Calculated properties

Q: What does r²SCAN+rVV10 give for Cs2Na2NiPdSe4 (Pmm2)?
A: The formation energy is -0.86 eV per atom.

Task: estimate the r²SCAN+D3(BJ) result for Ag2Bi2O2SSe (P4mm).
Answer: formation energy -0.76 eV per atom

Q: What does PBEsol give for Sc2AsS (R-3m)?
A: The formation energy is -1.74 eV per atom.

Q: What does r²SCAN give for Hf2Ir2Co2InGa (I-4) (remark: doubtful: it includes the strain energy of another functional's geometry)?
A: The formation energy is -0.53 eV per atom.

Q: What does RPA@r²SCAN give for Nb4Pd3 (P6/mmm)?
A: The formation energy is -0.23 eV per atom.

Q: What does LDA give for NbWGe (P4/nmm) (remark: doubtful: it includes the strain energy of another functional's geometry)?
A: The formation energy is -0.18 eV per atom.

Task: estimate the PET-OMat-S+D3(BJ) (machine-learned potential) result for Ga2TeSe (P6_3mc).
Answer: formation energy -0.41 eV per atom

Task: estimate the r²SCAN result for Ni3Sb (Pm-3m).
Answer: formation energy -0.11 eV per atom
Measurements on Ni3Sb (δ, Pmmn) find a formation enthalpy of -75.3 kJ/mol, or -0.195 eV/atom.

Q: What does vdW-DF3-opt2 give for Y2Pt5Si2 (P4/mmm)?
A: The formation energy is -1.10 eV per atom.

Q: What does r²SCAN give for BeHg3S2Se2 (R3m)?
A: The formation energy is -0.29 eV per atom.

Q: What does LDA give for Li2HgSnS2Se2 (Fmm2)?
A: The formation energy is -0.75 eV per atom.

Q: What does HSE06 give for K2AlH5 (P4/mmm)?
A: The formation energy is -0.26 eV per atom.

Q: What does PBEsol give for SrPtCu4 (P-6m2)?
A: The formation energy is -0.22 eV per atom.

Q: What does r²SCAN give for hexagonal MnFeGe?
A: The formation energy is -0.02 eV per atom.

Task: estimate the MACE-MPA-0 (machine-learned potential) result for PdSn4 (Ccce).
Answer: formation energy -0.24 eV per atom
In the lab, it shows a formation enthalpy of -135 kJ/mol.

Q: What does PBEsol give for Cu2NCl (P-6m2)?
A: The formation energy is 0.47 eV per atom.